Computed values

compound  space group  system  theory  remark  result  measured
CaTiGeO5  Cc  -  r2SCAN  -  volume per atom 12.1 Å³ per atom  -
LiBa4Ta3O12  R3m  -  PBEsol  -  E_f -3.02 eV per atom  -
LuPdZn  P-62m  wavelength: 633, thickness: 10  PBE, for the best-conducting or the mean polarisation  -  energy ħω_pl of the lowest plasma resonance (highest-conductivity or mean polarisation) 12.47 eV  -
ScRh3B2  P6/mmm  -  r2SCAN+rVV10  the magnetic order is undecided  net magnetic moment μ 0.00 μB per atom  -
CaSc4P4  I4/mmm  -  PBEsol  -  fully quasi-harmonic average linear thermal expansivity at 300 K using the PBEsol functional 9.3 ×10⁻⁶ K⁻¹; PBEsol percentage of the other modes' thermal expansion cancelled at 300 K by phonons that stiffen on expansion 0.0 %  -
KBi2NbO6  P-3  -  HSE06  -  E_f -1.73 eV per atom  -
half-Heusler YNiBi  -  -  r2SCAN+rVV10  -  E_f -0.77 eV per atom  -
LiPdH2  R-3m  -  r2SCAN  -  density 5.37 g/cm^3; density of states at the Fermi energy 0.095 per eV per atom  -
C40 tantalum digermanide  -  -  r2SCAN  -  volume per atom 16.0 Å³ per atom  volume = 15.79 Å³/atom (diffraction)
Mg3Ga2O6  C2/m  -  HSE06  -  calculated lowest direct bandgap 5.41 eV; density 4.75 g/cm^3; decomposition energy ΔEd (compound minus competing phases) 103 meV atom⁻¹  -
CaWP2  P6_3/mmc  -  r2SCAN+rVV10  -  volume per atom 18.0 Å³ per atom  -
Pr2Pt2Te  R-3m  -  r2SCAN+rVV10  -  volume per atom 27.2 Å³ per atom  -